Calculated properties

O13 P2 Si4 (space group P-1, #2); DFT (r2SCAN); V/N: 13.7 Å³ per atom
Ag1 Al1 Hg2 S4 (space group I-42m, #121); DFT (r2SCAN); V/N: 23.6 Å³ per atom
Nb6AlSn (space group Pm-3); DFT (r2SCAN); V/N: 18.0 Å³ per atom
Ba4Ta2WO12 (space group R-3m); DFT (r2SCAN); V/N: 14.4 Å³ per atom
In1 Se1 (space group R3m, #160); HSE06+D3; V/N: 28.1 Å³ per atom
AuAlBr4 (space group P-42c); DFT (r2SCAN); V/N: 33.0 Å³ per atom
Hg2 La1 Pt2 (space group I4/mmm, #139); DFT (r2SCAN); V/N: 22.4 Å³ per atom
3R-MoS2 (space group R3m, #160); r2SCAN+D4; V/N: 18.1 Å³ per atom [measured: volume = 17.73 Å³/atom (diffraction)]
LiH2Cl3 (space group C2/c); DFT (r2SCAN); V/N: 17.7 Å³ per atom
Cs1 Li1 Te1 (space group P-6m2, #187); hybrid DFT (HSE06); V/N: 37.6 Å³ per atom
F5 K2 Ni1 (space group P4/mmm, #123); r2SCAN+U; V/N: 16.1 Å³ per atom
Al2 Hf5 N3 (space group R-3m, #166); DFT (r2SCAN); V/N: 14.8 Å³ per atom